Computed values

| Compound | Space group | experiment | Theory | Computed energy band gap [eV] |
|---|---|---|---|---|
| KLiMgTe$_2$ | I$\bar{4}$m2, no. 119 | - | HSE06 | 3.05 |
| IrAlSi | Pnma | - | HSE06 | 0.00 |
| CuNiCoSnS$_4$ | P2, no. 3 | - | r²SCAN+rVV10 | 0.39 |
| La$_2$YGaO$_6$ | R$\bar{3}$, no. 148 | - | r2SCAN | 4.85 |
| KCuHfS$_3$ | Cmcm, no. 63 | band gap = 1.7 eV (powder, diffuse reflectance) | HSE06 | 1.64 |
| In2Ge | P3m1 | - | r2SCAN | 0.00 |
| ZnSc$_2$S$_4$ | Fd$\bar{3}$m, no. 227 | optical gap = 2.1 eV (at 300 K, by optical measurement) | DD-r²SCANH with spin-orbit coupling | 1.82 |
| Tl$_5$Y$_3$S$_{12}$ | C2, no. 5 | - | HSE06 | 0.92 |